[HSE06+BSE] zinc-blende AlAs [F-43m], -2% biaxial strain in the (111) plane: refractive index at 589 nm including excitonic effects = 3.308; vs lab value: unstrained AlAs (F-43m): refractive index = 3.2 (300 K)
[HSE06+BSE] GeHf3O8 [Pmmm]: refractive index at 589 nm including excitonic effects = 2.122
[HSE06+BSE] AlO3Y [Pnma], ε = +2.4% along [100], all other strain components zero: refractive index at 589 nm including excitonic effects = 2.030; vs lab value: unstrained AlO3Y (Pnma): refractive index = 1.95 (298 K, Ce-activated)
[HSE06+BSE] YLuGe2O7 [C2]: refractive index at 589 nm including excitonic effects = 1.916
[HSE06+BSE] F4O3SeY4 [I4mm]: refractive index at 589 nm including excitonic effects = 2.179
[HSE06+BSE] Al5BN6 [P31m]: refractive index at 589 nm including excitonic effects = 2.163
[HSE06+BSE] α-O2Te [P41212], -3% biaxial strain in (110), no Poisson relaxation: refractive index at 589 nm including excitonic effects = 2.589; vs lab value: unstrained O2Te (P41212): refractive index = 2.35
[HSE06+BSE] GaAl2N3 [P-3m1], at 8 GPa: refractive index at 589 nm including excitonic effects = 2.411; vs lab value: GaAl2N3 (alloy, P63mc): refractive index = 2.211 (film, along c, prism coupling at 632.8 nm)
[HSE06+BSE] ZnSiN2 [I-42d]: refractive index at 589 nm including excitonic effects = 2.316; vs lab value: ZnSiN2 (Pna21): refractive index = 2.179 (film, at 676.4 nm, in the basal plane, TE min guided mode, assumed to be n_x)
[G0W0+BSE] ordered KGa0.5In0.5O2 [P2/m]: refractive index at 589 nm including excitonic effects = 1.926
[HSE06+BSE] Hf3O8Sn [Immm]: refractive index at 589 nm including excitonic effects = 2.078
[HSE06+BSE] NaLi3Be2S4 [Cm], at 8 GPa: refractive index at 589 nm including excitonic effects = 2.392
[HSE06+BSE] ClIPb [P-1]: refractive index at 589 nm including excitonic effects = 2.684
[HSE06+BSE] C2Mg [P42/mnm], (001) plane strained biaxially by +1%: refractive index at 589 nm including excitonic effects = 2.098
[HSE06+BSE] cubic CaSiO3 perovskite [Pm-3m]: refractive index at 589 nm including excitonic effects = 1.900; vs lab value: CaSiO3 (wollastonite, triclinic, P-1): refractive index = 1.63 (at 589 nm, mean index)
[HSE06+BSE] ordered Cd0.25Mg0.75O [Cmmm]: refractive index at 589 nm including excitonic effects = 1.969